At the r2SCAN level, Cr substituting for Hf in AlB2-type HfB2 in P6/mmm (25% Cr) shows an average DOS within approximately ±0.4 eV of the Fermi level of 0.299 states/eV per atom.

According to MACE-MPA-0 (machine-learned potential), Hf2TiO6 in #136 has an E_form of -3.5 eV atom⁻¹.

At the r2SCAN level, a neutral missing Fe atom in Sc4FeRh3 in #139 (32-atom cell, from the pure elements) (remark: doubtful: a missing or small moment may come from starting with too little spin, or none) shows a formation enthalpy of -0.1 eV.

According to r2SCAN, TiAuZn2 in #216 has a volume per atom of 15 Å^3/atom.

According to PBEsol+D3, SiBiTe3 in #162 has a computed direct gap Eg,dir of 0.781 eV. Experimentally, SiBiTe3 (R-3) has a band gap of 0.25 eV (infrared absorption edge).

According to PBEsol, B2 ZrCo in Pm-3m (remark: not the ground state) has a computed E_gap of 0.0 eV.

According to GAM, the (010) surface of Ag2CdGeSe3Te in Cm (12.6 Å film) (remark: doubtful: it includes the strain energy of another functional's geometry) has a surface formation energy of 0.2 J m-2.

According to HSE06, the (100) surface of Zr8Au in I4/mmm (19.1 Å film) has a vacuum work function of 3.4 eV.

At the PBEsol level, Fe8Co2Si in #12 shows an E_form of -0.1 eV atom⁻¹.

According to PET-OMat-S (machine-learned potential), Sc3Pt2Al in #71 has a bulk modulus B0 of 106 GPa.

According to r2SCAN, a (100) slab of Au8Al in #12 (17.6 Å film) has a vacuum work function of 4.8 eV.

At the r2SCAN level, a neutral Cu-on-Si antisite in LaCu2GeSi in I4mm (25-atom cell) shows a mean radial displacement of the defect's first coordination shell (positive outward) of 0.058 Å and a greatest distance moved by any host atom of 0.092 Å.

At the B1WC level, ordered Zn0.25Cd0.75Se in #38 shows a photon energy at which the absorption coefficient reaches 10 μm⁻¹ of 3.214 eV, an index of refraction n for 193 nm light of 2.195 and an Im(ñ) at 193 nm of 1.408.

According to TM, a (110) slab of La5SiTe4 in #87 (14.2 Å film) has an average DOS within approximately ±0.2 eV of the Fermi level of 0.578 states/eV per atom.

At the optB86b-vdW level, Se substituting for Te (site 1 of 4) in NbWMo2Te8 in P-6m2 (1 in 32) (remark: doubtful: the cells may differ in a second way, such as a distortion that only some of them made, so their differences needn't come from the stated change) shows an average DOS within approximately ±0.4 eV of the Fermi level of 0.339 states/eV per atom.

At the BEEF-vdW level, a neutral Sr vacancy in Sr2Cu4AsSb3 in P-4m2 (30-atom cell, from the pure elements) (remark: doubtful: it includes the strain energy of another functional's geometry) shows a formation enthalpy of 3.0 eV.